DFT results

- monoclinic Pt4Ag [C2/m]: GGA-PBEsol lattice parameter a 4.780 angstrom, unit-cell edge length b 2.755 angstrom, lattice parameter c 11.70 angstrom, density 19.32 g/cc, average nearest-neighbor distance 2.755 angstrom, mean separation ⟨d⟩ between silver and its 12 closest neighbors 2.801 angstrom
- tetragonal NbRhPtCu [I-4m2]: r²SCAN lattice parameter a 3.935 angstrom, lattice parameter c 7.479 angstrom, density 13.04 g/cc, average nearest-neighbor distance 2.714 angstrom
- monoclinic Mg2Sn2Se3Te [Cm]: r²SCAN lattice parameter a 13.72 angstrom, unit-cell edge length b 4.138 angstrom, lattice parameter c 7.388 angstrom, density 5.227 g/cc, average nearest-neighbor distance 2.799 angstrom, β (conventional cell) 99.88 °
- tetragonal KMgP [P4/nmm]: r²SCAN lattice parameter a 4.442 angstrom, lattice parameter c 7.563 angstrom, density 2.101 g/cc, average nearest-neighbor distance 2.885 angstrom [measured: a = 4.446, c = 7.544 Å]
- orthorhombic Ca3SiO [Imma], -2.4% uniaxial deformation along [010]: r²SCAN lattice parameter a 6.660 angstrom, unit-cell edge length b 9.162 angstrom, lattice parameter c 6.695 angstrom, density 2.672 g/cc, average nearest-neighbor distance 2.484 angstrom, shortest bond length from Ca to its first coordination sphere 2.305 angstrom [measured: Ca3SiO (Imma): a = 6.668, b = 9.43, c = 6.668 Å (single crystal, 295 K, single-crystal XRD, on the paper's own axes)]
- tetragonal Sc2GaAlN4 [P4/mmm], (001)-plane biaxial strain: -1.2%: HSE06 lattice parameter a 3.031 angstrom, lattice parameter c 8.788 angstrom, density 4.990 g/cc, average nearest-neighbor distance 2.136 angstrom, shortest bond length from N to its first coordination sphere 2.124 angstrom, distance from N to its farthest first-shell neighbor 2.270 angstrom
- orthorhombic B2NP [Pmn21]: r²SCAN lattice parameter a 2.881 angstrom, unit-cell edge length b 5.066 angstrom, lattice parameter c 4.744 angstrom, density 3.194 g/cc, average nearest-neighbor distance 1.681 angstrom, mean separation ⟨d⟩ between phosphorus and its 4 closest neighbors 1.897 angstrom
- SnGe2Sb2Te6 [R3m], at 6 GPa: r2SCAN+rVV10 lattice parameter a 4.128 angstrom, lattice parameter c 60.42 angstrom, density 7.112 g/cc, average nearest-neighbor distance 2.884 angstrom, shortest bond length from Ge to its first coordination sphere 2.756 angstrom, distance from Ge to its farthest first-shell neighbor 2.757 angstrom